Simulation summary

[DFT-PBEsol] BiLi2O6Sb (R3, No. 146): volume = 11.9 Å³/atom
[DFT-PBEsol] CaLiN (Pnma, No. 62), -2% biaxial strain parallel to (001): volume = 13.6 Å³/atom
[PBE+D3(BJ)] Sb3ScSe2Te4 (Pm, No. 6): volume = 29.2 Å³/atom
[DFT-PBE] ordered Sn0.125Ge0.875 (Pmm2, No. 25): volume = 25.4 Å³/atom
[CHGNet 0.3.0 (machine-learned potential)] CoLaO6Sb2 (R3, No. 146), at 7.5 GPa: volume = 13.1 Å³/atom
[PET-OMat-S (machine-learned potential)] Al3NiRu (I4mm, No. 107), at 2.5 GPa: volume = 13.1 Å³/atom
[DFT-r2SCAN] N5Sc4Y (I4/m, No. 87), -2% biaxial strain parallel to (110): volume = 11.7 Å³/atom
[PW91] BaHfN2 (R3m, No. 160): volume = 20.1 Å³/atom
[DFT-PBE] ordered Hf0.5Zr0.5Si (Pmc21, No. 26), +0.8% biaxial strain parallel to (010): volume = 17.7 Å³/atom
[DFT-r2SCAN] ordered Zr0.5Ti0.5Si2 (Pmmn, No. 59), +3% biaxial strain parallel to (010): volume = 16.2 Å³/atom
[DFT-PBE] InAlN2 (P3m1), +1% uniaxial strain along [0001]: volume = 13.3 Å³/atom
[MACE-MPA-0+D3(BJ) (machine-learned potential)] ordered Cd0.5Zn0.5S0.5Se0.5 (R3m, No. 160): volume = 24.0 Å³/atom
[r2SCAN+D3(BJ)-ATM] ordered In0.75Al0.25P (P-43m, No. 215), +2.4% biaxial strain parallel to (001): volume = 24.5 Å³/atom
[CHGNet 0.3.0 (machine-learned potential)] Al2BiO6Sc (I-42m, No. 121), at 5 GPa: volume = 10.0 Å³/atom
[SevenNet-0 (machine-learned potential)] BaAg2Se2 (P-3m1): volume = 27.3 Å³/atom
[PET-MAD-S 1.6 (machine-learned potential)] In2B5AlN8 (P3m1): volume = 8.6 Å³/atom
[SevenNet-0+D3(BJ) (machine-learned potential)] BaO6SnSrZr (P42/mmc, No. 131): volume = 14.4 Å³/atom
[DFT-PBEsol] BaO3Se (P21/m, No. 11): volume = 17.0 Å³/atom
[DFT-PBEsol] ordered In0.8Ga0.2Sb (R3m, No. 160): volume = 33.4 Å³/atom
[PW91] α-Tl, -0.5% biaxial strain parallel to (0001) (remark: doubtful: the k-mesh, or the interpolation on it, may be too coarse): volume = 30.7 Å³/atom [measured: unstrained Tl (P63/mmc): volume 28.57 Å³/atom (297 K, diffraction)]
[PET-OMat-S (machine-learned potential)] C2WZr (R-3m, No. 166): volume = 11.6 Å³/atom
[SevenNet-0 (machine-learned potential)] Co3GeSi2Ti3 (P-62m, No. 189): volume = 13.3 Å³/atom
[SevenNet-0 (machine-learned potential)] Co2CuSn (F-43m, No. 216), at 1.5 GPa: volume = 13.2 Å³/atom
[rigid-ion Morse (force field)] Ba2O9SrTi3 (Amm2, No. 38), -0.5% biaxial strain parallel to (001) (remark: doubtful): volume = 12.5 Å³/atom